{"compound": "orthorhombic CdPb3Tm2(131) surface", "space_group": "Cmmm, No. 65", "method": "DFT (r2SCAN)", "electron work function [eV]": 3.84}
{"compound": "hexagonal strontium nickelate", "space_group": "P63mc, No. 186", "method": "DFT (r2SCAN)", "atomic volume [Å3/atom]": 12.0}
{"compound": "monoclinic CaGa4O7", "space_group": "C2/c, No. 15", "method": "DFT (r2SCAN)", "bulk modulus B [GPa]": 114}
{"compound": "K4U5O15(TeO3)2", "space_group": "P-1", "method": "DFT (r2SCAN)", "G-modulus [GPa]": 26, "Young's modulus of elasticity [GPa]": 63}
{"compound": "trigonal CaCd2Sb2", "space_group": "P-3m1, No. 164", "method": "DFT (r2SCAN)", "r2SCAN Boltzmann-transport lattice thermal conductivity κl along the best-conducting direction at room temperature [W/mK]": 2.13, "relative increase in r²SCAN κ_lat at room temperature on removing phonon-isotope scattering [%]": 0.41}
{"compound": "rhombohedral CN3Zr4", "space_group": "R-3m, No. 166", "method": "DFT (r2SCAN)", "r2SCAN pairing gap variation over the Fermi surface, with spin-orbit correction if any [%]": 50, "clean-limit London penetration depth (r2SCAN, with any spin-orbit correction) [nm]": 37, "coherence length ξ of the defect-free superconductor from r2SCAN, with any correction for spin-orbit interaction [nm]": 92, "r2SCAN λ⟨ω²⟩ with spin-orbit correction where applied [meV²]": 1116, "α²F-weighted log-average phonon energy from r2SCAN, including any correction for SOC [meV]": 31.6}
{"compound": "tetragonal AgInTe3Zn", "space_group": "I-42d, No. 122", "method": "DFT (r2SCAN)", "G-modulus [GPa]": 17, "Young's modulus of elasticity [GPa]": 45}
{"compound": "cubic S4Sc2Zn", "space_group": "Fd-3m, No. 227", "method": "Boltzmann equation in r2SCAN", "r2SCAN BTE coherent share of κ_lat at room temperature [%]": 3.73, "ratio of κL in the most conductive direction to that in the least conductive at room temperature (Boltzmann transport, r²SCAN)": 1.00, "r2SCAN BTE phonon thermal conductivity κph in the direction of poorest heat conduction at room temperature [W/mK]": 9.07, "⟨Γ/ω⟩ (phonon BTE, r2SCAN, 300 K) [%]": 1.53, "orientationally averaged κ_lat at room temperature from r2SCAN [W/mK]": 9.1}
{"compound": "tetragonal ordered MgSn0.5Ge0.5P2", "space_group": "I-4, No. 82", "method": "r2SCAN+rVV10", "heat of formation [eV atom⁻¹]": -0.39}
{"compound": "orthorhombic AlCNSi(010) surface", "space_group": "Pmc21, No. 26", "method": "DFT (r2SCAN)", "VBM depth below vacuum [eV]": 5.77}
{"compound": "LiNiZn3", "space_group": "Cmcm", "method": "r2SCAN, from the optical spectrum", "Drude plasma frequency [eV]": 7.20}
{"compound": "tetragonal NNbZr", "space_group": "P4/nmm, No. 129", "method": "DFT-PBEsol", "G-modulus [GPa]": 103, "Young's modulus of elasticity [GPa]": 266}
{"compound": "monoclinic BrNdS", "space_group": "P21/c, No. 14", "method": "r2SCAN+rVV10", "heat of formation [eV atom⁻¹]": -2.32}
{"compound": "tetragonal AlGaTe4Zn(110) surface", "space_group": "I-4, No. 82", "method": "DFT (r2SCAN)", "remark": "may be polar", "surface energy γ [J/m2]": 0.46}
{"compound": "orthorhombic AlS6Sm3", "space_group": "Cmc21, No. 36", "method": "DFT (r2SCAN)", "hydrostatic piezoelectric coefficient dh [pC/N]": 1.3, "algebraically smallest principal piezoelectric strain constant under a polar-axis field [pC/N]": -0.72, "maximum shear-mode piezoelectric charge coefficient [pC/N]": 3.6, "highest piezoelectric coupling k² for thickness-shear vibration [%]": 0.3}
{"compound": "orthorhombic AlAs3Ba3", "space_group": "Cmce, No. 64", "method": "DFT (r2SCAN)", "atomic volume [Å3/atom]": 32.9, "measured": "volume 32.33 Å³/atom (200 K, diffraction)"}